DFT results

GLLB-SC predicts that monoclinic MoS₂Se₂W (space group Cm) (remark: doubtful) has a mean electron mass of 0.62 m_e.
PBEsol gives tetragonal O₄SiTi (space group I-4m2) (remark: doubtful) a mean electron mass of 1.06 m_e.
LDA predicts that rhombohedral GeSb₂Se₄ (space group R3m) (remark: doubtful: the gap is so narrow that the bands may be inverted) has a mean electron mass of 0.14 m_e.
PBE gives a two-dimensional crystal of OPb₄S₃ (remark: doubtful) a mean electron mass of 1.11 m_e.
LDA+U gives tetragonal HfO₆PbSrTi (space group I-4) (remark: doubtful) a mean electron mass of 0.81 m_e.
r²SCAN predicts that rhombohedral AlGaPSb (space group R3m) (remark: doubtful) has a mean electron mass of 0.29 m_e.
LDA predicts that tetragonal InN₄Sc₂Y (space group I-4m2) has a mean electron mass of 0.27 m_e.
PBEsol gives tetragonal Ga₂KNaTe₄ (space group I422) a mean electron mass of 0.22 m_e.
r2SCAN+rVV10 gives a two-dimensional crystal of monoclinic SSeSn (space group Cm) (1L) (remark: doubtful) a mean electron mass of 0.34 m_e.
r²SCAN predicts that monoclinic As₃In₄P (space group Pm) has a mean electron mass of 0.03 m_e.
PBEsol predicts that monoclinic CdMgO₅Zn₃ (space group Cm) has a mean electron mass of 0.15 m_e.
GLLB-SC predicts that monoclinic Bi₂S₃ (space group C2/m) has a mean electron mass of 0.30 m_e. When Bi2S3 (Pnma) is measured, the electron mass is 0.76 m_e (polycrystal, 3.4e+19 carriers per cm³, 295 K).
revPBE+D3 predicts that cubic Cl₆CsKTe (space group F-43m) has a mean electron mass of 0.67 m_e.
PBE+D3(BJ) gives a two-dimensional crystal of monoclinic AgBr₄Ga (space group C2/m) (number of layers: 2) a mean electron mass of 0.50 m_e.
r²SCAN gives monoclinic AlAs₅In₅P (space group Pm) a mean electron mass of 0.04 m_e.
PBE predicts that NaLiGe2Ta2O10 (space group C2) has a mean electron mass of 0.60 m_e.